Simulation summary

1. Bi2Ge2Te5 (Cm, monoclinic): PET-OMAD-S (machine-learned potential) enthalpy of formation -0.11 eV per atom [expt.: Bi2Ge2Te5 (P-3m1): formation enthalpy = -210 kJ/mol (powder, 298 K, EMF of concentration cells)]